When NbPt2 in Fd-3m is calculated with vdW-DF (remark: without LO-TO splitting), the maximum zone-center phonon frequency (no LO-TO splitting) is 272 cm-1. We ran TPSS on Ta3Au in Cmmm (at 8 GPa) and found that its calculated band gap is 0.00 eV. In experiments on Ta3Au (A15, Pm-3n) at ambient pressure, the band gap is 0 eV (a metal, no gap). When BaO6SrZr2 in Imm2 (+2% [100] uniaxial strain) is calculated with rSCAN, the E_strain is 3.928 meV atom⁻¹ and the uniaxial tensile stress (negative in compression) is 4.487 GPa. When CrCs2F6Tl in Fm-3m is calculated with PBEsol+SOC, the magnetization M is 0.30 μB per atom. We ran PBEsol on Ag2CdSe2SiTe2 in Fmm2 ((001) biaxial strain, ε = -1%) and found that its volume is 27.5 Å3/atom. We ran PET-OMat-S+D3(BJ) (machine-learned potential) on C6N6S3 in P21 (at a pressure of 2 GPa) (remark: doubtful: it relaxed to a cell whose proportions differ from the given one's by over 8%) and found that its volume is 13.9 Å3/atom. Experiment gives C6N6S3 (Pbca) at ambient pressure a volume of 18.88 Å³/atom (diffraction). When C54 titanium disilicide in Fddd (+0.75% shear deformation between [100] and [001]) is calculated with PET-OMat-S (machine-learned potential), the E_strain is 0.273 meV atom⁻¹ and the shearing stress (τ) is 0.796 GPa. We ran PBEsol on CuBSSe in Cc (+1.6% biaxial strain in the (100) plane) and found that its volume is 15.5 Å3/atom. We ran PBEsol on As3WY in P21/m ((001) biaxial strain, ε = -1%) and found that its reflectance R at λ = 589 nm is 39.93 %, its refractive index n (λ = 589 nm) is 2.640, its imaginary refractive index (589 nm) is 2.081, its refractive index n (λ = 193 nm) is 1.558 and its imaginary refractive index (193 nm) is 1.736. When Ca2CN2H2 in P-3m1 is calculated with PET-OMat-S (machine-learned potential) (remark: without LO-TO splitting), the maximum zone-center phonon frequency (no LO-TO splitting) is 2161 cm-1. When O6Sn2Ti in P312 is calculated with MN15, the calculated band gap is 6.04 eV. When CrN5Ti4 in R-3m is calculated with PBEsol, the formation enthalpy is -1.68 eV atom⁻¹. We ran r²SCAN on ZnO2 in Pa-3 (+2% uniaxial strain along [110]) and found that its calculated band gap is 2.71 eV. Experimentally, ZnO2 (Pa-3) has a band gap of 4.6 eV (nanostructure, optical absorption). We ran r²SCAN on Cd8Mg in I4/mmm and found that its density of states within about 0.2 eV of the Fermi energy is 0.345 states/eV per atom. When MnSe3V in P21/m is calculated with LDA, the magnetization M is 0.00 μB per atom. When CHf4N4Nb in R3m is calculated with PBEsol, the volume is 11.3 Å3/atom. We ran PBEsol on AlAu2InS4 in P2221 and found that its calculated band gap is 0.63 eV. We ran MACE-MPA-0 (machine-learned potential) on RhV5Zn2 in P-4m2 and found that its formation enthalpy is -0.12 eV atom⁻¹. We ran SevenNet-0 (machine-learned potential) on CoCu3Mg4 in P4/mmm and found that its VRH shear modulus G is 27.39 GPa, its E_VRH is 73.30 GPa, its elastic tensor component C11 is 126.3 GPa, its elastic tensor component C12 is 31.87 GPa, its elastic tensor component C13 is 67.01 GPa and its elastic tensor component C33 is 94.46 GPa. When LiO6OsSb2 in R3 is calculated with PBEsol, the ρ is 7.306 g/cc, the average nearest-neighbor distance is 2.033 Å, the a is 5.525 Å, the cell parameter along the c axis is 13.84 Å and the mean bond length between the Sb site and its 6 nearest neighbours is 2.249 Å. We ran rev-vdW-DF2 on Cl4Hf2OTe3 in Cm and found that its electron effective mass m* is 0.78 m0. We ran PBEsol on NbWRuCu5 in Pmm2 (remark: doubtful: the average over energy may be far from the value at the Fermi level itself, and can even change the other way) and found that its density of states within about 0.2 eV of the Fermi energy is 1.027 states/eV per atom. We ran PET-MAD-S 1.6+D3(BJ) (machine-learned potential) on LuHI2 in P63/mmc (-0.8% uniaxial strain along [11-20]) and found that its volume is 24.7 Å3/atom. We ran r2SCAN+rVV10 on Al2C6Cl10N2S4 in P-1 (at a pressure of 3 GPa) and found that its volume is 18.7 Å3/atom. Experimentally, Al2C6Cl10N2S4 (P-1) at ambient pressure has a volume of 22.63 Å³/atom (293 K, diffraction). When La3Li3Sb4 in I-43d is calculated with HSE06, the calculated lowest direct bandgap is 0.585 eV. We ran optB86b-vdW on Cu5Ga in Cmmm and found that its calculated band gap is 0.00 eV. We ran r2SCAN+D3(BJ) on C6H4Br2O2S in Pc ((001) biaxial strain, ε = +1%) and found that its distance from S to its farthest first-shell neighbor is 1.725 Å and its (001) out-of-plane strain is -0.388 %. When ScY5Zn6 in Immm is calculated with HSE06 (remark: doubtful: it includes the strain energy of another functional's geometry), the formation enthalpy is -0.39 eV atom⁻¹. When LiAgSi2 in P-6m2 is calculated with r²SCAN (remark: without LO-TO splitting), the maximum zone-center phonon frequency (no LO-TO splitting) is 682 cm-1. When CdSn4Te5 in P-6m2 is calculated with r²SCAN, the volume is 39.0 Å3/atom. We ran r2SCAN-L on Au3GeS4 in Pmn21 and found that its calculated band gap is 0.00 eV. We ran HSE06 on Hf3Si2Te2Zr in P3m1 and found that its density of states within about 0.2 eV of the Fermi energy is 0.196 states/eV per atom.